When BaGe₇N₁₀ (#7) is calculated with PBEsol, the static εr is 19.2.

We ran HSEsol on ordered Mg₀.₂₅Cd₀.₂₅Zn₀.₅Te (#121) and found that its formation energy from the elements is -0.67 eV per atom.

When Ga₂Se₂S (#44) is calculated with the Wannier-Mott model (on r2SCAN's masses and permittivity), the Wannier–Mott exciton Rydberg energy Ry* is 0.0418 eV and the Wannier-Mott exciton radius is 25.8 Å.

When CaBi2Ta2O9 (Cmc21) is calculated with perturbation theory (r2SCAN), the ε∞ (AMSET input) is 5.2.

We ran r2SCAN+rVV10 on the Tl₃VSe₄(100) surface (#217) and found that its surface energy γ is 0.31 J/m^2.

When Fe₅Pd₇ (#12) is calculated with r2SCAN, at 300 K with vibrations, the r2SCAN volume at room temperature including vibrational effects is 14.16 Å^3/atom.

We ran r2SCAN on antiperovskite Ti₃AlC and found that its rigidity modulus is 109 GPa and its Young modulus is 267 GPa. When it is measured, the shear modulus is 83.4 GPa (powder) and the Young's modulus is 208.9 GPa (powder).

When β-aluminum titanate (#63) is calculated with HSE06+D3, the formation energy from the elements is -3.19 eV per atom. As measured, it has a formation enthalpy of -2607.1 kJ/mol (rhomb, 298 K).

We ran r2SCAN, Reuss's bound at 300 K on EuGaSn (#194) and found that its r2SCAN Reuss-averaged bulk modulus at room temperature is 42.2 GPa.

When Cu₂CdSiSe₄ (#7) is calculated with r2SCAN+rVV10, the lattice thermal conductivity along the most conductive direction at room temperature (BTE, r2SCAN) is 2.66 W/m-K.

We ran r2SCAN on Y₃PtAg₂ (#164) and found that its calculated density is 8.25 g/cm^3, its energy relative to the most stable decomposition products is 14 meV/atom, its E_coh is 4.63 eV per atom and its electronic density of states at the Fermi level N(EF) is 0.50 per eV per atom.

We ran r2SCAN on Mg2HgTe3 (Cc) and found that its calculated Kane energy EP of the lowest direct interband transition is 6.64 eV.

When HfSnO₄ (#65) is calculated with r2SCAN, the formation energy from the elements is -2.84 eV per atom.

We ran HSEsol on In₄GeSe₈ (#160) and found that its calculated Eg (direct) is 0.21 eV, its calculated electronic band gap Eg with SOC included is 0.06 eV, its calculated density is 5.77 g/cm^3 and its energy relative to the most stable decomposition products is 68 meV/atom.

We ran r2SCAN on ordered Mg₀.₅Zn₀.₅S (#33) and found that its electronic contribution to the dielectric constant from r2SCAN is 4.49.

We ran HSE06 on antiperovskite Ca₃SnO and found that its formation energy from the elements is -1.67 eV per atom.

When sulvanite-type copper tantalum sulfide (#215) is calculated with DD-RSH-CAM with spin-orbit coupling, the calculated band gap Eg is 3.56 eV. When it is measured, the band gap is 2.75 eV (powder, optical measurement).

When the Y₇Cu₂Te₂(001) surface (#44) is calculated with r2SCAN+rVV10, the surface energy γ is 1.04 J/m^2.

We ran r2SCAN+rVV10 on BiGaSe₃ (#11) and found that its rigidity modulus is 8 GPa and its Young modulus is 22 GPa.

We ran r2SCAN+rVV10 on ilmenite cadmium titanate and found that its κ_lat along the a axis at room temperature from the phonon Boltzmann equation in r2SCAN is 7.16 W/m-K, its phonon thermal conductivity along b at room temperature from r²SCAN Boltzmann transport calculations is 7.16 W/m-K, its lattice contribution to the c-axis thermal conductivity at room temperature from Boltzmann transport theory at the r2SCAN level is 6.11 W/m-K, its phonon MFP at 50% of cumulative κL at room temperature from the Boltzmann transport equation with r2SCAN is 62.5 nm, its isotopically pure average lattice thermal conductivity at room temperature (r2SCAN, BTE) is 6.88 W/m-K and its Γ_4ph/Γ_total of heat-carrying phonons at room temperature (r2SCAN, BTE) is 6.7 %.

When the CdVO₃(211) surface (#62) is calculated with r2SCAN+rVV10, the surface energy γ is 1.09 J/m^2.

We ran rev-vdW-DF2 on α-germanium selenide and found that its volume is 23.5 Å^3/atom. Measurements on it find a volume of 22.91 Å³/atom (diffraction).

We ran Boltzmann equation in r2SCAN+rVV10 on ordered CuIn₀.₅Al₀.₅Se₂ (#82) and found that its Wigner coherence term as a fraction of the total lattice thermal conductivity at room temperature (r2SCAN, Boltzmann transport) is 2.00 %, its lattice thermal conductivity anisotropy ratio κ_max/κ_min at room temperature (BTE, r2SCAN) is 1.01, its minimum principal component of κph(300 K) from the BTE at the r²SCAN level is 5.45 W/m-K, its average frequency-normalised phonon linewidth at room temperature (Boltzmann transport, r2SCAN) is 2.10 % and its directionally averaged lattice thermal conductivity κL at room temperature from the r2SCAN phonon BTE is 5.47 W/m-K.

We ran Boltzmann equation in r2SCAN, with S's mass set to 127.6 on ordered BeTe₀.₅S₀.₅ (#122) (temperature: 300, grain: 20, mass of: S, mass: 127.6) and found that its orientationally averaged lattice thermal conductivity κ_lat with boundary scattering in 20 nm grains and the mass of one element changed (r²SCAN-BTE, T = 300 K) is 8.39 W/m-K.